Simulation summary

crystal & symmetry & system & method & remark & VBM depth below vacuum [eV] & experimental value \\
\hline
antifluorite potassium sulfide (111) surface & - & 12.5 Å slab & HSE06@PBE & - & 4.00 & - \\
BP & R-3m & (11-20) surface, 6.4 Å film & DFT-PBE & - & 5.26 & - \\
wurtzite magnesium oxide (10-10) surface & - & 5.7 Å slab & DFT (LDA) & - & 5.89 & MgO (Fm-3m): ionisation energy 6.7 eV (MIES) \\
cuprite-type silver oxide (111) surface & - & 5.4 Å slab & PBE+D3(BJ) & - & 5.30 & - \\
SrCdZnAs2 & P3m1 & (11-20) surface, 8.6 Å film & DFT (LDA) & - & 4.15 & - \\
GeO2 (germanium dioxide) & P4_32_12 & (100) surface, 10.0 Å slab & PW91 & - & 8.36 & - \\
S4SnTi (110) surface & Imma & 7.6 Å slab & DFT-PBE & - & 6.20 & - \\
Tl4HF3 & - & sheet & HSE03 & doubtful & 4.66 & - \\
Bi3Rb5Sr2 (100) surface & I4/mmm & 11.7 Å slab & DFT-PBEsol & - & 2.50 & - \\
Nb2O5 & Pmmn & (010) surface, 12.9 Å film & HSE06@PBE & - & 7.01 & Nb2O5 (phase not stated): ionisation energy 7.79 eV \\
HfS8Sn2Zr & Pm & ultrathin sheet, 1-layer & HSE06@PBE & - & 7.18 & - \\
Hf3S5Se & R3 & ultrathin sheet, 1-layer & DFT-r2SCAN & - & 6.54 & - \\
GeSSe & - & ultrathin sheet & PBE+D3(BJ) & doubtful & 5.79 & - \\
GeO4Sn (001) surface & P2_1/c & 4.9 Å slab & DFT-PBEsol & - & 7.39 & - \\
3R-tungsten disulfide & - & ultrathin sheet, 1-layer & DFT (LDA) & - & 5.93 & WS2 (R3m): ionisation energy 5.74 eV (film, 1 layer) \\
Mg2ZnO3 & Immm & (001) surface, 13.6 Å film & PW91 & - & 4.10 & - \\
HfO6Sr2Ti (100) surface & I4/m & 8.4 Å slab & PBE+U & - & 5.88 & - \\
β-Ge3N4 & P63/m & (0001) surface, 6.2 Å film & PBEsol+D3 & - & 6.13 & - \\
C2IrY (110) surface & Amm2 & 8.5 Å slab & optB88-vdW & - & 3.92 & - \\
AlAs3Ga2 (11-20) surface & P3m1 & 6.1 Å slab & DFT-PBE & - & 5.14 & - \\
As5O9Tl3 & P31m & ultrathin sheet, 1-layer & rev-vdW-DF2 & doubtful & 7.64 & - \\
ClFY2 (11-20) surface & R3m & 7.4 Å slab & DFT-PBE & - & 2.91 & - \\
K2S3 & Cmc21 & (100) surface, 14.3 Å film & revPBE & - & 4.53 & - \\
Bi2S2Se & Pm & ultrathin sheet, 1-layer & PBE+D3(BJ) & doubtful & 6.31 & - \\